Computed values

| Compound | Symmetry | System | measured | Theory | Result |
|---|---|---|---|---|---|
| hexagonal ordered Si₀.₅Ge₀.₅ | P-6m2 | - | - | GGA-PBEsol | stiffness matrix element C33 187.9 GPa; stiffness matrix element C44 43.75 GPa; Poisson's ratio from the Hill-averaged bulk and shear moduli 0.219; empirically predicted hardness H_V 8.483 GPa; v_L (polycrystal) 6.300 km/s; transverse elastic wave velocity in the polycrystal 3.778 km/s |
| hexagonal BaGaBO₃F₂ | P-62c | - | - | GGA-PBEsol | stiffness matrix element C33 88.37 GPa; stiffness matrix element C44 38.00 GPa |
| trigonal ordered Hf₀.₅Zr₀.₅S₂ | P-3m1 | - | - | PBE+D3(BJ) | stiffness matrix element C33 45.51 GPa; stiffness matrix element C44 12.70 GPa; Poisson's ratio from the Hill-averaged bulk and shear moduli 0.212 |
| rhombohedral ZnSiO₃ (zinc metasilicate) | R32 | - | - | GGA-PBE | stiffness matrix element C33 407.1 GPa; stiffness matrix element C44 77.69 GPa |
| wurtzite CdO | P63mc | - | CdO (NaCl type, Fm-3m): Debye temperature 255 K (298 K, diffraction, X-ray Debye-Waller factors) | r²SCAN | stiffness matrix element C33 94.40 GPa; stiffness matrix element C44 19.08 GPa; Poisson's ratio from the Hill-averaged bulk and shear moduli 0.428; v_L (polycrystal) 4.336 km/s; transverse elastic wave velocity in the polycrystal 1.541 km/s; elastic Debye temperature θ_D 204.9 K |
| rhombohedral gallium trifluoride | - | - | - | GGA-PBEsol | stiffness matrix element C33 128.6 GPa; stiffness matrix element C44 66.53 GPa; Poisson's ratio from the Hill-averaged bulk and shear moduli 0.113; v_L (polycrystal) 4.777 km/s; transverse elastic wave velocity in the polycrystal 3.155 km/s; elastic Debye temperature θ_D 451.4 K |
| GaN | P63/mmc | at 10 GPa | - | LDA | stiffness matrix element C33 252.2 GPa; stiffness matrix element C44 119.3 GPa |
| tetragonal NaLaZr₂O₆ | P4/mmm | - | - | GGA-PBEsol | stiffness matrix element C33 340.0 GPa; stiffness matrix element C44 55.69 GPa; Poisson's ratio from the Hill-averaged bulk and shear moduli 0.300; v_L (polycrystal) 7.132 km/s; transverse elastic wave velocity in the polycrystal 3.813 km/s; elastic Debye temperature θ_D 529.4 K |
| trigonal YScInN₃ | P3m1 | - | - | GGA-PBEsol | stiffness matrix element C33 343.5 GPa; stiffness matrix element C44 89.28 GPa; Poisson's ratio from the Hill-averaged bulk and shear moduli 0.260; v_L (polycrystal) 7.174 km/s; transverse elastic wave velocity in the polycrystal 4.086 km/s; elastic Debye temperature θ_D 580.1 K |
| NbW2Re | P4mm | - | - | GGA-PBEsol | stiffness matrix element C33 500.9 GPa; stiffness matrix element C44 132.2 GPa; Poisson's ratio from the Hill-averaged bulk and shear moduli 0.302; v_L (polycrystal) 5.369 km/s; transverse elastic wave velocity in the polycrystal 2.861 km/s; elastic Debye temperature θ_D 379.0 K |
| hexagonal AlBNAs | P-6m2 | using the AlBNP cell parameters | - | PBE+D3(BJ) | stiffness matrix element C33 52.80 GPa; stiffness matrix element C44 0.79 GPa |
| TiMoGe | P-62m | - | - | GGA-PBEsol | stiffness matrix element C33 252.1 GPa; stiffness matrix element C44 77.29 GPa; Poisson's ratio from the Hill-averaged bulk and shear moduli 0.341; v_L (polycrystal) 5.943 km/s; transverse elastic wave velocity in the polycrystal 2.919 km/s; elastic Debye temperature θ_D 392.4 K |
| Ga3NPAs | P3m1 | on the lattice of Al3NPAs | - | GGA-PBEsol | stiffness matrix element C33 208.1 GPa; stiffness matrix element C44 44.00 GPa; Poisson's ratio from the Hill-averaged bulk and shear moduli 0.300; v_L (polycrystal) 5.539 km/s; transverse elastic wave velocity in the polycrystal 2.961 km/s; elastic Debye temperature θ_D 379.0 K |
| hexagonal close-packed metallic lithium | - | - | Li (Im-3m): plasma energy 6.4 eV (Drude fit to optical data) | GGA-PBEsol | stiffness matrix element C33 30.35 GPa; stiffness matrix element C44 4.71 GPa; orientationally averaged unscreened plasma frequency 6.504 eV; bare in-plane plasma frequency ω_p,ab 6.425 eV; c-axis unscreened plasma energy 6.661 eV; orientation-averaged ρλ product 9.633 10⁻¹⁶ Ω m² |
| ScN | P63mc | on the lattice of InN | unstrained ScN (Fm-3m): Debye temperature 721 K | r²SCAN | stiffness matrix element C33 135.5 GPa; stiffness matrix element C44 61.92 GPa; Poisson's ratio from the Hill-averaged bulk and shear moduli 0.278; v_L (polycrystal) 7.555 km/s; transverse elastic wave velocity in the polycrystal 4.192 km/s; elastic Debye temperature θ_D 556.5 K |
| hexagonal TaWS₄ | P-6m2 | - | - | PBE+D3(BJ) | stiffness matrix element C33 70.72 GPa; stiffness matrix element C44 14.62 GPa |